{"compound": "HfNb₄C₅", "space_group": "R3̄m", "method": "MACE-MPA-0 (machine-learned potential)", "volume [Å³ per atom]": 11.6}
{"compound": "8H-zinc sulphide", "system": "+1% uniaxial deformation along [0001]", "method": "Stillinger-Weber (force field)", "energy relative to the unstrained cell [meV/atom]": 0.387, "uniaxial stress, positive in tension [GPa]": 0.630}
{"compound": "ScZnAlO₄", "space_group": "R3m", "system": "(0001)-plane biaxial strain: -2%", "method": "DFT (PBEsol)", "strain normal to the (0001) plane [%]": 1.706}
{"compound": "half-Heusler MgAuSn", "method": "DFT (PBEsol)", "volume [Å³ per atom]": 22.0, "lab value": "volume 21.95 Å³/atom (diffraction)"}
{"compound": "ordered MgSn₀.₅Si₀.₂₅Ge₀.₂₅O₃", "space_group": "R3", "method": "rigid-ion Morse (force field)", "remark": "without LO-TO splitting", "highest zone-center phonon frequency [cm⁻¹]": 857}
{"compound": "Sr2NiCoO6", "space_group": "P4/mmm", "system": "-3.6% biaxial strain in the (100) plane, other dimensions held", "method": "DFT (PBEsol)", "mean distance to the nearest neighbour [Å]": 1.984, "shortest distance from Ni to its first shell of neighbours [Å]": 1.843, "longest distance from Ni to its first shell of neighbours [Å]": 1.856}
{"compound": "Ti₄IrAg₃", "space_group": "P4/mmm", "method": "DFT (PBE)", "volume [Å³ per atom]": 16.9}
{"compound": "silicon (Si)", "method": "PET-OMAD-S (machine-learned potential)", "volume [Å³ per atom]": 20.1, "lab value": "volume 20.02 Å³/atom (300 K, diffraction)"}
{"compound": "TiAg", "space_group": "P4/nmm", "method": "DFT (PBEsol)", "density of states at the Fermi level [states/eV per atom]": 0.586, "mean Fermi velocity [10⁵ m/s]": 3.854}
{"compound": "ordered Sr₀.₅Ba₀.₅RuO₃", "space_group": "P4/mmm", "system": "(001)-plane biaxial strain: -1.5%", "method": "SCAN", "calculated band gap [eV]": 0.00}
{"compound": "RuPdSi₂", "space_group": "P2₁", "method": "DFT (PBEsol)", "mean distance from the Pd site to its 13 nearest neighbours [Å]": 2.703}
{"compound": "zirconium nitride chloride (ZrNCl)", "space_group": "R3̄m", "system": "(0001)-plane biaxial strain: -1.5%", "method": "DFT-LDA", "hole mass (harmonic mean over directions) [m_e]": 0.796, "energy relative to the unstrained cell [meV/atom]": 6.335, "mean in-plane stress, positive in tension [GPa]": -4.131}